Computed values

DFT (r2SCAN) gives a Pt2ScSn2V(011) slab in No. 31 (terminated by Pt0.5Sn (out of ScPtSn) over VPtSn and, on the other side, terminated by ScPt0.5 (out of ScPtSn) over Sn) a mean surface energy γ of 1.62 J/m² and a mean surface stress (f_xx + f_yy)/2 (tension positive) of 0.2 N/m. hybrid DFT (HSE06) predicts that a GaO6RhSr3(01-12) slab in No. 167 (terminated by half a layer of SrGa over O, from the bulk band edges) has a CBM depth below vacuum of 0.13 eV. DFT (r2SCAN) predicts that an O8Sr6Ta(110) slab in No. 225 (terminated by half a layer of Sr over 2 O) has a vertical relaxation of surface strontium (negative towards the centre of the slab) of -0.23 Å. hybrid DFT (HSE06) gives the (001) surface of Rb2WS4 in Pnma (ending in Rb over 2 S, from the bulk band edges) an E_vac − E_VBM of 5.50 eV. r2SCAN+rVV10 gives a BiIO3Te(100) slab in No. 14 (terminated by I over Te) a theoretical E_g(surface) of 2.71 eV. r2SCAN+U predicts that the (10-12) surface of SrZnNiF6 in P-31c (ending in 2 F over 2 F and ZnNi) has a vertical relaxation of surface fluorine (negative towards the centre of the slab) of -0.05 Å. r2SCAN with HSE06 band edges predicts that F_O in Ba2CaO6U in No. 12 (site 4i at 0.27 0 0.19) has an E_ZPL (hole capture, initial charge 0) of 2.72 eV, a reorganisation energy λ for hole capture by a centre of charge 0 of 0.84 eV, a mean phonon energy ħω for hole capture at q = 0 of 78 meV, a lower bound to the Huang-Rhys S factor for hole capture at a centre in charge state 0 of 10.7, a classical hole capture barrier from the configuration coordinate diagram (initial charge 0) of 1.06 eV and a photoluminescence peak energy for radiative recombination of a valence-band hole with the defect in charge state 0 of 1.89 eV. r2SCAN+rVV10 gives a Ba12Ga3O4(211) slab in No. 204 (terminated by Ba over Ba2Ga2O2) an E_vac − E_F of 2.37 eV. DFT (r2SCAN) gives a Cu2O4Sr(001) slab in No. 88 (terminated by half a layer of Cu over 2 O, from the bulk band edges) an E_vac − E_VBM of 5.28 eV. r2SCAN with HSE06 band edges predicts that Ga_Sr in AlGaS4Sr in No. 125 (remark: further charges may be stable) has a zero-phonon line for electron capture in charge state +1 of 2.29 eV, a relaxation energy E_rel (electron capture, initial charge +1) of 0.91 eV, an average phonon energy for electron capture in charge state +1 of 31 meV, a lower bound on the electron–phonon coupling strength (Huang–Rhys S) for electron capture at defect charge +1 of 29.1, a classical electron capture barrier for charge state +1 of 0.53 eV and a PL band maximum ħω_max for radiative capture of a CBM electron in charge state +1 of 1.38 eV. r2SCAN+U gives O2V(M) an average volume per atom of 9.9 Å^3/atom. As measured, VO2 (P21/c) has a volume of 9.79 Å³/atom (diffraction). r2SCAN with HSE06 band edges predicts that N_S in RhSSn in No. 14 (in the growth that favours it most) has a defect formation energy at mid-gap of 3.43 eV.